Computed values

Compound; Symmetry; System; Method; Remark; Result; observed
GeSiC2; P-6m2, no. 187; +1.5% (0001) biaxial strain, out-of-plane dimension fixed; PBE+D3(BJ); without LO-TO splitting; highest optical phonon frequency at Γ 866 1/cm; -
NaBiZr2O6; P4mm; on the lattice of NaBiTi2O6; GW (G₀W₀@PBE); -; computed direct gap Eg,dir 4.010 eV; -
GeSc2Te4; I-4m2, no. 119; -; PBE; -; "length of lattice vector a 5.916 Å; lattice parameter c 11.75 Å; mass per unit volume 5.434 g/cm^3; mean nearest-neighbor separation 2.916 Å"; -
PtCu; P4/mmm, no. 123; at 9 GPa; PBEsol; without LO-TO splitting; highest optical phonon frequency at Γ 261 1/cm; -
half-Heusler HfNiSi; -; -; LDA; -; min. optical phonon freq. at Γ (imag. as negative) 254.1 1/cm; -
ZrPdSn; F-43m; -; r2SCAN; -; atomic volume 21 Å3/atom; volume 21.05 Å³/atom (diffraction)
antiperovskite Ca3SnO; Pm-3m; -; PBEsol; -; min. optical phonon freq. at Γ (imag. as negative) 116.8 1/cm; -
BVO4; I-4, no. 82; at 4 GPa; PET-OMat-S (machine-learned potential); -; atomic volume 12 Å3/atom; -
alpha-nickel sulphide; P63/mmc, no. 194; biaxially strained by +1% in the (0001) plane; RPBE; -; atomic volume 14 Å3/atom; unstrained NiS (P63/mmc): volume 13.71 Å³/atom (300 K, diffraction)
Cu2CoPtAl4; Cmmm, no. 65; -; PBEsol; -; atomic volume 13 Å3/atom; -
GaAl2As2Sb; P3m1, no. 156; -; LDA; -; atomic volume 24 Å3/atom; -
Gd3Hg6Ge5; Pmmn, no. 59; -; PBE+U; -; net magnetization 0.5 μB per atom; -
K2Sb2Al2O7; P-3m1; +1.2% shear strain between [1-100] and [0001]; PBEsol; -; computed E_gap 3.4 eV; -
Be2YN2Cl; P-6m2; +1.6% biaxial strain in the (0001) plane; PBEsol; -; computed E_gap 1.3 eV; -
Ba2ZrTiO6; Fm-3m, no. 225; biaxially strained by -2% in the (001) plane; PBEsol; -; min. optical phonon freq. at Γ (imag. as negative) -44.27 1/cm; -
MoReSe4; -; 2D sheet, +1.6% in-plane uniaxial strain perpendicular to the shortest lattice vector, other dimensions fixed; PBEsol; -; WF 4.4 eV; -
SnSi2O6; C222, no. 21; -; r2SCAN; -; atomic volume 16 Å3/atom; -
Hf2WVO8; Cmmm, no. 65; biaxially strained by +1% in the (100) plane; r2SCAN; -; net magnetization 0.2 μB per atom; -
Co8Si3Ge; Pm, no. 6; spin polarization neglected; PBE; doubtful: it includes the strain energy of another functional's geometry; total energy with respect to the ferromagnetically initialised solution 7.12 meV per Co atom; -
Ca2HfRuO6; C2/m, no. 12; -; SevenNet-l3i5 (machine-learned potential); without LO-TO splitting; highest optical phonon frequency at Γ 769 1/cm; -
YPb2TaO6; Amm2, no. 38; +1.5% strain applied along the [010] axis; PET-OMAD-S (machine-learned potential); -; "strain energy Es 1.266 meV atom⁻¹; tension-positive uniaxial stress 1.742 GPa"; -
Ba3Al2In2; Immm, no. 71; -; vdW-DF-C09; -; K0 30 GPa; -
Hf3TaSi8; C222; -; r2SCAN; -; E_form -0.5 eV atom⁻¹; -
NiAsSe; P213, no. 198; at 8 GPa; PBE; -; electronic density of states near the Fermi level (within about 0.4 eV) 0.465 states/eV per atom; -
MoTe2; -; sheet, -0.5% biaxial strain in its plane; PBE; without LO-TO splitting; highest optical phonon frequency at Γ 282 1/cm; -
calcite-type ScBO3; R-3c; -; PBEsol; -; "min. optical phonon freq. at Γ (imag. as negative) 175.2 1/cm; ε∞ (isotropic average) 3.954; polarization-averaged long-wavelength refractive index 1.988; linear birefringence (e-ray index minus o-ray index) -0.096"; refractive index 1.78 (at 589 nm, least principal value, handbook value in mineralogists' notation)
matlockite-type BaFI; -; -; PBEsol; -; atomic volume 28 Å3/atom; volume 28.74 Å³/atom (diffraction)
LaBCO; Pmmm, no. 47; biaxially strained by +1.5% in the (001) plane; PBE; doubtful; electronic density of states near the Fermi level (within about 0.4 eV) 0.408 states/eV per atom; -
molybdenum monophosphide; P-6m2, no. 187; -0.8% strain applied along the [0001] axis; LDA; without LO-TO splitting; highest optical phonon frequency at Γ 419 1/cm; unstrained MoP (P-6m2): highest zone-centre phonon 409 cm⁻¹ (single crystal, Raman at room temperature)
sulvanite-type copper tantalum sulfide; -; lattice fixed to that of Cu3TaSe4; HSEsol; -; computed direct gap Eg,dir 3.473 eV; -
berlinite aluminium orthophosphate; -; at 20 GPa; r2SCAN; -; electron band mass 0.45 m_0; -
ScBi2FeO6; R3; +2.4% uniaxial strain along [0001], other dimensions held; MACE-MPA-0 (machine-learned potential); -; "strain energy Es 3.705 meV atom⁻¹; tension-positive uniaxial stress 3.464 GPa"; -